First-principles data

HSE run on LuSbS3 in No. 11 finished: computed band-gap energy = 1.57 eV
r2SCAN+rVV10 run on Mg3HgSe4 in I-42m finished: computed band-gap energy = 2.04 eV
r2SCANh run on BeZn3S4 in No. 160 finished: computed band-gap energy = 3.84 eV
r²SCAN run on KYO2 in R-3m finished: computed band-gap energy = 4.56 eV
HSE run on SnPb3O8 in No. 154 finished: computed band-gap energy = 1.77 eV
HSE run on Sc4CaGe3O13 in No. 173 finished: computed band-gap energy = 5.77 eV
HSE run on BeZn2O3 in No. 36 finished: computed band-gap energy = 3.98 eV
HSE run on WTe3O12 in No. 2 finished: computed band-gap energy = 3.60 eV
r²SCAN run on CuAl2-type FeGe2 finished: computed band-gap energy = 0.00 eV; vs expt.: band gap 0 eV (metallic, no gap)
DD-r2SCANH with spin-orbit coupling run on Bi4Ta2O11 in P-1 finished: computed band-gap energy = 4.06 eV
HSE run on fluorite EuF2 finished: computed band-gap energy = 2.45 eV
r²SCAN run on KAsO3 in P-1 finished: computed band-gap energy = 4.17 eV
r²SCAN run on monazite-type BiPO4 finished: computed band-gap energy = 4.44 eV; vs expt.: band gap 3.92 eV (powder, diffuse reflectance)
GW (G0W0@HSE06) run on chalcopyrite GaCuTe2, start: HSE06 finished: computed band-gap energy = 1.48 eV; vs expt.: band gap 1.23 eV (chalcopyrite)
DD-r2SCANH with spin-orbit coupling run on SiSe in No. 36 finished: computed band-gap energy = 1.11 eV
HSE run on chalcopyrite CuBSe2 in No. 122 finished: computed band-gap energy = 2.40 eV
DD-r2SCANH with spin-orbit coupling run on Tl3SiTe3 in No. 2 finished: computed band-gap energy = 1.36 eV
HSE run on HgMg4S5 in No. 160 finished: computed band-gap energy = 2.31 eV
HSE run on SrGa2As2O7 in R32 finished: computed band-gap energy = 5.40 eV
r2SCAN+rVV10 run on MoTeSe in No. 164 finished: computed band-gap energy = 0.59 eV
HSE run on CuZn2GaTe4 in I-42m finished: computed band-gap energy = 1.77 eV
r2SCAN+U run on CaVO2 in Fd-3m finished: computed band-gap energy = 2.07 eV
HSE run on In2CuAsS2 in No. 119 finished: computed band-gap energy = 0.70 eV
r2SCAN+rVV10 run on BiZnBaF in No. 129 finished: computed band-gap energy = 0.00 eV
HSE run on ZnCdTe2 in No. 122 finished: computed band-gap energy = 1.78 eV
HSE run on Zn2PbO4 in No. 74 finished: computed band-gap energy = 1.80 eV
DD-r2SCANH run on BaNdGaO4 in P212121 (remark: 4f levels left out) finished: computed band-gap energy = 6.55 eV
DD-r2SCANH with spin-orbit coupling run on Ga4GeSb2Te in No. 82 finished: computed band-gap energy = 0.64 eV
HSE run on CaLa2Se4 in I-42d finished: computed band-gap energy = 2.57 eV
r²SCAN run on MnY3O7 in No. 20 finished: computed band-gap energy = 0.47 eV
HSE run on zincblende MgSe finished: computed band-gap energy = 3.64 eV; vs expt.: band gap 4.05 eV (zinc blende, 300 K)
r2SCANh run on La3AlO6 in Cmc21 finished: computed band-gap energy = 5.61 eV